Simulation summary

| formula | space group | case | functional | remark | result | observed |
|---|---|---|---|---|---|---|
| orthorhombic Ga2CoFe5 | Pbam | under uniaxial strain of -1.5% in the [100] direction | DFT-PBEsol | - | longest Fe–X distance (X = first-shell neighbor) 2.590 angstrom; mean strain normal to the load axis 0.541 % | - |
| orthorhombic Ti2Zr3Si3 | Cmcm | under biaxial strain of +1% in the (100) plane | OFR2 | - | mean density of states in a window of roughly ±0.4 eV centred on E_F 0.877 states/eV per atom | - |
| tetragonal zircon VBiO4 | I41/amd | under biaxial strain of +2.4% in the (001) plane | DFT (r2SCAN) | - | conduction-band effective mass 1.51 m₀ | - |
| monoclinic SnIrS4 | P2/m | - | DFT (LDA) | doubtful: it includes the strain energy of another functional's geometry | ΔH_f -0.5 eV per atom | - |
| tetragonal NbZr2Sb | P4/mmm | - | DFT (r2SCAN) | - | calculated density 7.804 g cm⁻³; average distance from each atom to its closest neighbor 3.028 angstrom; a 3.669 angstrom; lattice parameter c 6.278 angstrom; Zr-site bond length averaged over the 10 nearest neighbours 3.053 angstrom | - |
| trigonal Ag2TlRbTe2 | P-3m1 | - | r2SCAN+rVV10 | doubtful: it includes the strain energy of another functional's geometry | ΔH_f -0.5 eV per atom | - |
| Ni6AlSe2 | I4mm | on the lattice of Ni6AlTe2 | MS1 | - | mean density of states in a window of roughly ±0.2 eV centred on E_F 0.655 states/eV per atom | - |
| orthorhombic CuCoLa2Si4 | Amm2 | - | MS-B86bl | - | mean density of states in a window of roughly ±0.2 eV centred on E_F 0.428 states/eV per atom | - |
| orthorhombic Au2RbPSe4 | I222 | under biaxial strain of +1.5% in the (001) plane | rev-vdW-DF2 | - | hole eff. mass (directional harmonic avg.) 0.770 m₀ | - |
| Fe7Ni2 | P-31m | - | DFT (LDA) | - | magnetization M 2.1 μB/atom | - |
| tetragonal Ta7CaO9 | P4/mmm | - | OFR2 | - | average volume per atom 12 Å³ per atom | - |
| Mo2S2SeTe | - | sheet, +0.8% biaxial strain in its plane | DFT (LDA) | - | calculated bandgap 1.4 eV | - |
| trigonal NbZrLaO6 | P-31c | - | hybrid DFT (HSE06) | - | bulk modulus B 143 GPa | - |
| orthorhombic RuMoSi | Pnma | - | PET-OMat-S (machine-learned potential) | - | isotropic shear modulus μ (Hill approximation) 97.10 GPa; E_VRH 257.4 GPa; Poisson's ratio ν_H in the Hill approximation 0.325; longitudinal sound velocity v_l (polycrystalline) 6.522 km s⁻¹; aggregate shear-wave velocity V_S 3.318 km s⁻¹; Debye temperature from elastic constants 457.9 K | - |
| rhombohedral ZnCePO | R-3m | under biaxial strain of +0.75% in the (10-10) plane | DFT-PBEsol | - | average volume per atom 17 Å³ per atom | - |
| triclinic HgZn2S3 | P1 | - | r2SCAN+rVV10 | - | calculated smallest direct gap 1.429 eV | - |
| monoclinic C8H2F4O4 | C2/m | 4.5 GPa | HSE06+D3 | - | a 8.117 angstrom; cell parameter along the b axis 9.400 angstrom; lattice parameter c 4.645 angstrom; calculated density 2.231 g cm⁻³; average distance from each atom to its closest neighbor 1.238 angstrom | - |
| trigonal Ga4Se3S | P3m1 | - | rev-vdW-DF2 | - | ΔH_f -0.6 eV per atom | - |
| orthorhombic In5As3S3 | Pmm2 | under biaxial strain of +3.6% in the (010) plane | PET-MAD-S 1.6 (machine-learned potential) | - | total energy per atom referenced to zero strain 17.28 meV per atom; mean in-plane normal stress in the tension-positive convention 2.617 GPa | - |
| rhombohedral Al2ScCNO | R-3m | - | DFT (LDA) | doubtful: it includes the strain energy of another functional's geometry | ΔH_f -1.9 eV per atom | - |
| rhombohedral In2Mg3O6 | R3m | - | DFT-PBEsol | doubtful | hole eff. mass (directional harmonic avg.) 2.502 m₀ | - |
| orthorhombic PdTiGe | Pnma | under uniaxial strain of -0.5% in the [001] direction | MACE-MPA-0 (machine-learned potential) | - | average volume per atom 16 Å³ per atom | unstrained PdTiGe (P-62m): volume 15.52 Å³/atom (293 K, diffraction) |
| monoclinic C2H7NS | Cc | - | HSE06+D3 | - | average volume per atom 9 Å³ per atom | volume 9.54 Å³/atom (193 K, diffraction) |
| tetragonal Zr2SiGeO8 | I-4m2 | - | DFT-PBEsol | - | ΔH_f -3.0 eV per atom | - |